Computed values

* AlO3Y perovskite: MS2 atomic volume 10.1 Å^3/atom [observed: AlO3Y (P63/mmc): volume 12.34 Å³/atom (diffraction)]
* marcasite FeTe2 in Pnnm: optB88-vdW atomic volume 21.6 Å^3/atom [observed: volume 21.44 Å³/atom (diffraction)]